Crystal & Symmetry & System & Theory & Remark & Result & measured \\
\hline
V2O & P-3m1 & - & SevenNet-l3i5 (machine-learned potential) & doubtful: it relaxed to a cell whose proportions differ from the given one's by over 8% & minimum optical phonon frequency ω_min at the Γ point (imaginary modes negative) 245.2 cm⁻¹ & - \\
chalcopyrite cadmium silicon phosphide & - & external pressure of 0.5 GPa & DFT-PBEsol & - & minimum optical phonon frequency ω_min at the Γ point (imaginary modes negative) 62.69 cm⁻¹; mean κ_lat (T = 300 K) 11.93 W/(m K); basal-plane (⊥ c) lattice thermal conductivity at T = 300 K 12.36 W/(m K); c-axis component of the lattice thermal conductivity tensor at 300 K 11.08 W/(m K); directionally averaged lattice thermal conductivity at 300 K without isotope scattering 12.29 W/(m K) & CdSiP2 (I-42d) at ambient pressure: thermal conductivity 13.6 W/(m K) (295 K); CdSiP2 (chalcopyrite, I-42d) at ambient pressure: thermal conductivity 13.6 W/(m K) (single crystal) \\